Crystal, Space group, System, Theory, Remark, Result, observed
La2AlNiO6, "P4/mmm, no. 123", under biaxial strain of -0.5% in the (001) plane, PBEsol, -, lattice parameter a 3.777 angstrom; c-axis length 7.541 angstrom; density 7.092 g/cm3; mean nearest-neighbour (NN) spacing 2.035 angstrom; min. O–1NN distance 1.874 angstrom; longest O bond length in the first coordination shell 1.896 angstrom, -
SnZnTe2, "P4mm, no. 99", -, rev-vdW-DF2, -, stiffness matrix element C44 -4.75 GPa, -
L10 PtMn, -, uniaxial [001] strain of +2%, PBEsol, "doubtful: the run may have ended in a false, metastable or unconverged electronic or spin state", V/N 14.0 A^3/atom, unstrained PtMn (P4/mmm): volume = 13.79 Å³/atom (diffraction)
ordered In0.5Al1.5O3, "R3, no. 146", -, PBE, -, heat of formation -2.56 eV atom⁻¹, -
ordered NiGe0.25Si0.75, "Pm, no. 6", under biaxial strain of -1% in the (001) plane, MACE-MPA-0 (machine-learned potential), -, V/N 12.4 A^3/atom, -
GaSr2VO6, P4/mmm, on the lattice of ScSr2VO6, TPSS, -, average DOS within approximately ±0.2 eV of the Fermi level 0.092 states/eV per atom, -
ScLuAl2O6, "P4/mmm, no. 123", -, PBE, -, heat of formation -3.00 eV atom⁻¹, -
ordered Cs0.5K0.5Cl, "R-3m, no. 166", under biaxial strain of -0.5% in the (0001) plane, PBE0@PBE, -, theoretical bandgap 7.13 eV, -
ZrNbN2, "P4/mmm, no. 123", under biaxial strain of -2.4% in the (110) plane, SevenNet-l3i5 (machine-learned potential), without LO-TO splitting, top zone-centre optical mode 541 1/cm, -
Hf2Ti6CN3, C2/m, -, r²SCAN, -, heat of formation -1.29 eV atom⁻¹, -
half-Heusler ZrPtGe, F-43m, on the lattice of TiPtGe, HSEsol, -, theoretical Eg^dir 2.556 eV, -
Ce2AsN2, "I4/mmm, no. 139", P = 2 GPa, PBEsol, doubtful, average DOS within approximately ±0.2 eV of the Fermi level 0.654 states/eV per atom, -
epsilon-HfH2, -, -, r²SCAN, -, average DOS within approximately ±0.2 eV of the Fermi level 0.165 states/eV per atom; Fermi velocity averaged over the Fermi surface 5.219 10⁵ m/s, -
cubic CdTe, -, P = 4 GPa, GLLB-SC, -, mh* (harmonic average over directions) 0.210 m_e, "CdTe (zincblende, F-43m) at ambient pressure: hole mass = 0.66 m_e (77 K)"
GaAl6P7, "I-4m2, no. 119", -, PBEsol, -, density 2.605 g/cm3; mean nearest-neighbour (NN) spacing 2.367 angstrom; lattice parameter a 3.867 angstrom; c-axis length 38.24 angstrom; P-site bond length averaged over the 4 nearest neighbours 2.367 angstrom, -
HfSnS2Se2, -, "2D form, uniaxial strain εyy = -2%, y in-plane and ⊥ shortest lattice vector", PBE, -, theoretical bandgap 0.00 eV, -
GeSe, -, "sheet, -0.5% biaxial strain in its plane", LDA, doubtful, E_vac − E_CBM 3.72 eV, -
BaMg2Bi2, "P-3m1, no. 164", "+3% (0001) biaxial strain, out-of-plane dimension fixed", PBE, -, mean nearest-neighbour (NN) spacing 3.127 angstrom; min. Ba–1NN distance 3.664 angstrom; longest Ba bond length in the first coordination shell 3.664 angstrom, -
ordered ZnS0.4Te0.6, "R3m, no. 160", uniaxial [1-100] strain of -0.75%, Stillinger-Weber (force field), -, "elastic strain energy 0.498 meV/atom; σ (uniaxial, tension positive) -0.860 GPa", -
LaFeO3, "R-3c, no. 167", starting from the R3c structure, PBEsol, -, V/N 11.2 A^3/atom, LaFeO3 (Pnma): volume = 12.11 Å³/atom (diffraction)
t-PtBi2, -, -, SevenNet-0 (machine-learned potential), -, V/N 27.3 A^3/atom, PtBi2 (Pa-3): volume = 25.09 Å³/atom (diffraction)
RuCoAl2, Fm-3m, -, PBEsol, -, heat of formation -0.62 eV atom⁻¹, -
ordered Mg0.25Cd0.25Zn0.5O, "P1, no. 1", "P1-ordered, unlike-pair fraction 47%", PBE, -, heat of formation -1.62 eV atom⁻¹, -
NbBPb2, "R3m, no. 160", -, WC, doubtful: it includes the strain energy of another functional's geometry, heat of formation 0.32 eV atom⁻¹, -
ordered In0.25Ga0.75N, "P3m1, no. 156", -, HSEsol, -, theoretical bandgap 1.64 eV, "In0.25Ga0.75N (alloy, wurtzite, P63mc): band gap = 2.71 eV (film, spectroscopic ellipsometry)"
Fe6PtPd5, P4/mmm, -, LDA, -, average DOS within approximately ±0.4 eV of the Fermi level 0.857 states/eV per atom; spin polarization around the Fermi energy -53.37 %; largest on-site spin moment 2.884 μ_B, -
vacancy-ordered double perovskite Cs2PtCl6, "Fm-3m, no. 225", uniaxial [111] strain of +1%, SCAN, -, V/N 30.1 A^3/atom, unstrained Cs2PtCl6 (Fm-3m): volume = 29.35 Å³/atom (diffraction)
FeNi2B3, "C2/m, no. 12", -, MACE-MPA-0 (machine-learned potential), -, bulk elastic modulus 232 GPa, -
HfVN2, "P-6m2, no. 187", -, PET-OMAD-S (machine-learned potential), -, V/N 9.8 A^3/atom, -
MgZn2O3, "P6_3mc, no. 186", P = 6 GPa, HSE06@PBE, -, theoretical bandgap 3.32 eV, "MgZn2O3 (alloy, P63mc): band gap = 3.99 eV (film, optical transmission)"
Co2PtNi, "Pmmm, no. 47", -, r²SCAN, -, V/N 12.1 A^3/atom, -
TaMoS4, "P-6m2, no. 187", -, rev-vdW-DF2, -, V/N 18.5 A^3/atom, -